With DFT-r2SCAN, we obtain for CaCdF4 (P4/mmm, tetragonal) (remark: without LO-TO splitting) a highest zone-center phonon of 400 cm⁻¹.

With r²SCAN+U, we obtain for Rb3Co4O8 (P-4, tetragonal) a density of 3.98 g/cm³ and an energy above competing phases of 61 meV/atom.

Calculations on Cu2IrO3 (C2/m, monoclinic) with r²SCAN+rVV10 yield a largest atomic moment of 0.74 μB, a magnetisation of 0.17 T, a size of the spin polarisation at Fermi level of 86 % and a lead of parallel spins over the best other order of 23 meV per magnetic atom.

With DFT-HSE06, we obtain for RbSbF6 (Fm-3m, cubic) a calculated band gap of 8.10 eV.

With DFT-PBE, we obtain for CrTi2O5 (Cmcm, orthorhombic) a largest atomic moment of 2.45 μB, a magnetisation of 0.50 T, a size of the spin polarisation at Fermi level of 97 % and a lead of parallel spins over the best other order of 15 meV per magnetic atom.

Calculations on Ti3Mo (Immm, orthorhombic) with DFT-r2SCAN yield a shear modulus of 53 GPa and a Young's modulus of 141 GPa.

With DFT-r2SCAN, we obtain for the (111) surface of Sc2OsCu (Fm-3m) a work function of 3.41 eV.

Calculations on RbOsCl6 (P4/nmm) with r²SCAN+rVV10 yield a largest atomic moment of 1.55 μB, a magnetisation of 0.00 T and a lead of parallel spins over the best other order of -33 meV per magnetic atom.

With rev-vdW-DF2, we obtain for TlSe-type InGaTe2 (I4/mcm, tetragonal) a density of 6.10 g/cm³, an energy above competing phases of 17 meV/atom and a states at Fermi level of 0.09 per eV per atom.

With HSEsol, we obtain for Li3BiF6 (P63/m, hexagonal) a magnetic moment of 0.00 μB per atom.

With DFT-r2SCAN, we obtain for tetragonal Heusler Rh2FeSn a volume of 14.9 Å³ per atom.

With r²SCAN+U+rVV10, we obtain for CoICl (P3m1) a largest atomic moment of 2.63 μB, a magnetisation of 0.00 T and a lead of parallel spins over the best other order of -2 meV per magnetic atom.

With DFT-r2SCAN, we obtain for LaMo4O12 (Im-3m, cubic) (no spin) a formation energy of -2.38 eV per atom.

Calculations on LuIrBe (P-6m2, hexagonal) with DFT-r2SCAN yield a formation energy of -0.72 eV per atom.

With DFT-r2SCAN, we obtain for zinc-blende HgSe (F-43m, cubic) a shear modulus of 14 GPa and a Young's modulus of 37 GPa. In experiments on it, the shear modulus is 14.8 GPa (isotropic average of measured elastic constants).

Calculations on K3Pd4F12 (P4/mmm, tetragonal) with DFT-r2SCAN yield a density of 4.32 g/cm³, an energy above competing phases of 21 meV/atom and a cohesive energy of 3.53 eV/atom.